Calculated properties

Compound & Space group & Case & measured & Theory & Remark & Result \\
\hline
beta-MgCl2 & P-3m1, trigonal & isolated sheet, 1L nanosheet & - & PBE+D3(BJ) & - & mean nearest-neighbour distance 2.505 angstrom; geometric thickness (center to center of the outermost atoms) 2.766 angstrom; lattice constant a 3.617 angstrom \\
monoclinic NaAgH2O2 & C2, monoclinic & - & - & DFT-PBE & - & lattice constant a 6.532 angstrom; lattice parameter b 6.532 angstrom; c-axis lattice parameter 3.260 angstrom; density 3.937 g/cm³; mean nearest-neighbour distance 1.455 angstrom; average distance between Ag and its 14 nearest neighbours 2.766 angstrom \\
trigonal AgCuAl3 & P3m1, trigonal & - & - & MACE-MPA-0 (machine-learned potential) & without LO-TO splitting & maximum zone-center phonon frequency (no LO-TO splitting) 310 cm^-1 \\
orthorhombic KAlTi2O6 & Amm2, orthorhombic & (110) surface plane, 4.3 Å thick film & - & DFT-HSE06 & - & ionization potential (IP) 7.39 eV \\
trigonal Hf8S11ClSe4 & P3m1, trigonal & - & - & r²SCAN+D3(BJ) & doubtful: the moment doesn't fit the electron count, so bands are partly filled on this k-mesh & maximum local spin moment 0.067 μ_B \\
Ge3N4 & I-43d & - & Ge3N4 (Fd-3m): refractive index 2.4 (Brillouin scattering combined with laser ultrasonics) & DFT-PBEsol & - & mean electronic dielectric constant ε_∞ 5.753; directionally averaged long-wavelength refractive index 2.398; signed birefringence (n_ε − n_ω) 0.000 \\
trigonal Al3P2As & P3m1, trigonal & (11-20) surface plane, 9.8 Å thick film & - & TPSS & - & conduction band minimum below the vacuum level 4.68 eV \\
V2MnCo & P4/mmm & (110) surface, 6.1 Å film & - & vdW-DF-cx & - & density of states N(E) averaged over approximately E_F ± 0.2 eV 0.849 states/eV per atom; spin polarization P close to the Fermi level 18.28 %; maximum local spin moment 0.486 μ_B \\
hexagonal GaS & P6_3mc, hexagonal & isolated sheet, 3L & - & PBE+D3(BJ) & - & hole effective mass (harmonic mean over directions) 4.727 m₀ \\
trigonal SnPb3I8 & P-3m1, trigonal & - & - & PBEsol+D3(BJ) & doubtful: it includes the strain energy of another functional's geometry & ΔE_mix vs. P-3m1 PbI2 and P-3m1 SnI2 0.284 meV atom⁻¹ \\
anatase-type ZrO2 & I41/amd & (001) surface, 16.2 Å film & ZrO2 (phase not stated): electron affinity 2.4 eV & PW91 & - & conduction band minimum below the vacuum level 2.90 eV \\
rhombohedral Li4Mg2AuGa & R3m, rhombohedral & (11-20) surface plane, 6.9 Å thick film & - & DFT-PBE & - & mean nearest-neighbour distance 2.745 angstrom; slab thickness d between the centres of the outermost atoms 4.903 angstrom; minimum interatomic distance 2.624 angstrom \\
GeSi3O8 & C2 & Sn substituting for Si (site 2 of 2), 1 in 6 & - & DFT-PBEsol & doubtful & ΔE_sub 4.41 eV \\
trigonal Ti2Si3C5 & P3m1, trigonal & - & - & SevenNet-0 (machine-learned potential) & - & elastic stiffness c44 23.43 GPa \\
monoclinic ordered Ta0.25Nb0.75As0.25P0.75 & Cm, monoclinic & Ge(P) (site 3 of 3), on 1 of 9 sublattice sites & - & DFT-r2SCAN & - & ΔE_sub 1.91 eV \\
alpha-cristobalite GeO2 & - & - & GeO2 (P42/mnm): volume 9.22 Å³/atom (diffraction) & DFT-r2SCAN & - & cell volume per atom 14.7 A^3/atom \\